Simulation summary

formula & space group & system & experiment & functional & volume per atom [Å3/atom] \\
\hline
hexagonal P2S3Zr3 & No. 189 & -1% uniaxial strain along [0001] & - & PBE & 19.8 \\
tetragonal Te3Tl5 & No. 140 & - & volume 31.44 Å³/atom (diffraction) & PBEsol & 30.6 \\
α2-GaTi3 & - & +0.75% biaxial strain in the (0001) plane & unstrained GaTi3 (P63/mmc): volume 16.54 Å³/atom (diffraction) & PBEsol & 15.9 \\
rhombohedral BiLaO6V2 & No. 155 & - & - & PBEsol & 11.6 \\
monoclinic Bi2Sb2Se3Te3 & No. 6 & -1.5% biaxial strain in the (001) plane & - & PBE+D3(BJ) & 29.7 \\
orthorhombic AsBGaN & No. 25 & - & - & PBEsol & 13.4 \\
ZnSiN2 & R3m & - & - & MACE-MPA-0+D3(BJ) (machine-learned potential) & 10.6 \\
monoclinic GeO8Sn3 & No. 8 & - & - & rigid-ion Morse (force field) & 13.1 \\